compound; symmetry; method; result; measured
matlockite-type BaFI; P4/nmm; HSEsol; calculated band gap 5.00 eV; -
15R-ZnS; R3m; GGA-PBEsol; volume 19.2 Å³ per atom; volume = 19.85 Å³/atom (15-layer polytype, diffraction)